PET-MAD-S 1.6 (machine-learned potential) gives cotunnite HfO2 (Pnma) (-1.5% biaxial strain in the (100) plane) a volume of 10 Å³ per atom. Experiment gives unstrained HfO2 (P21/c) a volume of 11.53 Å³/atom (diffraction).

PET-OMAD-S (machine-learned potential) gives HfZr2SnS8 (C2/m, no. 12) a volume of 23 Å³ per atom.

MACE-MPA-0 (machine-learned potential) gives ZrPb2O6 (C222) a volume of 27 Å³ per atom.

DFT-r2SCAN gives Hf3ZrO8 (Amm2, no. 38) (-1% [001] uniaxial strain) a volume of 11 Å³ per atom.

PET-OMat-S (machine-learned potential) gives Ni3Ag3Sn2 (Pm) a volume of 16 Å³ per atom.

EAM (force field) predicts that AgAu2 (Cmcm, no. 63) ((001)-plane biaxial strain: -0.5%) has a volume of 17 Å³ per atom.

DFT-PBEsol predicts that LaAgW2O8 (C2/m, no. 12) has a volume of 14 Å³ per atom.

vdW-DF-cx predicts that vacancy-ordered double perovskite Cs2SnCl6 (Fm-3m) has a volume of 31 Å³ per atom. In the lab, it shows a volume of 30.97 Å³/atom (diffraction).

DFT-PBEsol predicts that Fe3NiB2 (Fmm2, no. 42) has a volume of 9 Å³ per atom.

rigid-ion Morse (force field) predicts that LN-type ZnSnO3 has a volume of 11 Å³ per atom.

DFT-PBE predicts that Ta2Co (I4/mcm, no. 140) ((001)-plane biaxial strain: -1%) has a volume of 15 Å³ per atom. As measured, unstrained Ta2Co (I4/mcm) has a volume of 15.49 Å³/atom (diffraction).

DFT-PBE gives LiAg3Ir2O6 (C2/m) (-3% uniaxial strain along [010]) a volume of 13 Å³ per atom. In experiments on unstrained LiAg3Ir2O6 (C2/m), the volume is 12.60 Å³/atom (298 K, diffraction).

SCAN gives CaNi2Si2 (I4/mmm, no. 139) a volume of 15 Å³ per atom.

PET-MAD-S 1.6+D3(BJ) (machine-learned potential) predicts that defect chalcopyrite CdAl2S4 (I-4) (+1% biaxial strain in the (110) plane) has a volume of 23 Å³ per atom. When unstrained CdAl2S4 (I-4) is measured, the volume is 22.82 Å³/atom (diffraction).

SevenNet-l3i5 (machine-learned potential) gives HfZrCN (R3m, no. 160) a volume of 12 Å³ per atom.

Stillinger-Weber (force field) gives Zn2Cd2SeTe3 (R3m) (-1.2% biaxial strain in the (0001) plane) a volume of 29 Å³ per atom.